First-principles data

formula, space group, experimental value, method, result
CaFeSi2O6, C2/c, -, r²SCAN+U, calculated direct band gap 3.16 eV
cubic calcium zirconium hexafluoride, Fm-3m, -, HSE06, calculated direct band gap 9.25 eV
monoclinic KNa3Al4Si4O16, P21, -, HSE06, calculated direct band gap 6.55 eV
β-K2SO4-type Cs2SeO4, Pnma, -, HSE06, calculated direct band gap 6.08 eV
Fe2Al4O9, P-3c1, -, HSE06, calculated direct band gap 3.99 eV; mass density 4.46 g/cc; decomposition energy (negative if stable) 40 meV per atom
orthorhombic Sr2BN2F, Pnma, -, HSE06, calculated direct band gap 3.78 eV
NaLi3(NH2)4, I-4, -, HSE06, calculated direct band gap 4.39 eV
monoclinic copper cadmium aluminum telluride (CuCdAlTe3), Cm, -, HSE06, calculated direct band gap 1.52 eV
rhombohedral lanthanum tin oxide (La3SnO6), R-3, -, HSE06, calculated direct band gap 3.45 eV; mass density 6.02 g/cc; decomposition energy (negative if stable) 97 meV per atom
Sr2VO(AsO4)2, Cc, -, HSE06, calculated direct band gap 3.44 eV; mass density 4.71 g/cc; decomposition energy (negative if stable) -11 meV per atom
orthorhombic AgAsSe, Pbcn, -, HSE06, calculated direct band gap 0.65 eV
tetragonal ordered MgSe0.8S0.2, I-4, -, HSE06, calculated direct band gap 3.75 eV
BaSc2Si3O10, P21/m, -, HSE06, calculated direct band gap 6.88 eV; calculated fundamental gap including spin–orbit effects 6.84 eV
orthorhombic calcium yttrium beryllium oxide (CaY2BeO5), Pna21, -, HSE06, calculated direct band gap 5.76 eV
orthorhombic Ga2GeO5, Cmcm, -, HSE06, calculated direct band gap 4.76 eV
columbite-type magnesium metaniobate, -, "optical gap = 4.2 eV (single crystal, 15 K, optical absorption edge), density = 5.04 g/cm³ (columbite)", HSE06, calculated direct band gap 5.30 eV; mass density 5.00 g/cc; decomposition energy (negative if stable) -43 meV per atom
monoclinic barium bismuth fluoride (BaBiF5), P21/c, -, HSE06, calculated direct band gap 6.74 eV
CdGaSbS, R3m, -, r²SCAN+rVV10, calculated direct band gap 0.52 eV
3R-LaCuO2, -, -, r²SCAN+U, calculated direct band gap 3.33 eV
monoclinic silver metaborate (AgBO2), Cc, -, HSE06, calculated direct band gap 2.83 eV
monoclinic barium magnesium titanium nitride (BaMg3TiN4), Cm, -, HSE06, calculated direct band gap 3.63 eV
monoclinic Li4Ni3Sn3Sb2O16, Cm, -, r²SCAN+U, calculated direct band gap 1.30 eV
monoclinic Ni3Mo2O8(TeO3), C2/m, -, r²SCAN+U, calculated direct band gap 3.00 eV
tetragonal CdSiSb2, I-42d, -, HSE06+D3, calculated direct band gap 1.22 eV; mass density 5.54 g/cc; decomposition energy (negative if stable) 105 meV per atom
rock salt boron nitride, -, "BN (hexagonal (h-BN), P63/mmc): smallest direct gap = 6.45 eV (film, doped, 300 K, photocurrent excitation spectroscopy)", HSE06, calculated direct band gap 7.26 eV
orthorhombic Ca4N2S, Pnma, -, HSE06, calculated direct band gap 3.01 eV
orthorhombic dipotassium ferrate (K2FeO4), Pnma, density = 2.829 g/cm³, r²SCANh, calculated direct band gap 3.05 eV; mass density 2.91 g/cc; decomposition energy (negative if stable) 8 meV per atom
tetragonal barium scandium oxide (Ba3Sc2O6), I4/mmm, -, HSE06, calculated direct band gap 3.42 eV; calculated fundamental gap including spin–orbit effects 3.42 eV
tetragonal Hf3GeO8, I-42m, -, r²SCANh, calculated direct band gap 6.35 eV; mass density 9.48 g/cc; decomposition energy (negative if stable) 13 meV per atom
monoclinic calcium scandium tantalum oxide (Ca2ScTaO6), P21/c, -, HSE06, calculated direct band gap 5.46 eV; calculated fundamental gap including spin–orbit effects 5.40 eV
monoclinic K2AsS3, C2/m, -, HSE06, calculated direct band gap 3.05 eV
hexagonal YGaO3, P63cm, -, HSE06, calculated direct band gap 4.76 eV; calculated fundamental gap including spin–orbit effects 4.74 eV